Simulation summary

## Al3P2As (P3m1, trigonal)
TPSS results
theoretical band gap: 1.40 eV

## Ba2ZrTiO6 (Fm-3m, cubic), neutral Ba(i) defect, supercell of 30 atoms
DFT-PBEsol results
theoretical widest gap near the Fermi level: 1.866 eV
theoretical gap between filled and empty levels: 0.000 eV
lab value: undoped Ba2ZrTiO6 (alloy, Pm-3m): band gap = 3.3 eV (diffuse reflectance)

## beta-Y2Si2O7
DFT-PBEsol results
mean electron mass: 0.51 electron masses

## BAs (P6_3/mmc, hexagonal), 2D sheet, number of layers: 1
DFT (LDA) results
cleavage energy: 0.16 J/m²

## Sb2SSeTe (R3m, rhombohedral), 2D sheet, 2-layer-thick film
HSE03 results
theoretical band gap: 0.88 eV

## FeNiB (Ima2, orthorhombic), (010) surface, slab thickness = 5.0 Å
DFT-PBEsol results
surface energy: 3.26 J/m²

## SrPtAs (P6_3/mmc, hexagonal), (11-20) surface, slab thickness = 4.3 Å
revPBE results
remark: doubtful
density of states within about 0.4 eV of the Fermi level: 0.586 states/eV per atom

## InGaSe2 (Cm), sheet, 2 layers
PBEsol+D3 results
remark: doubtful
electron affinity: 3.85 eV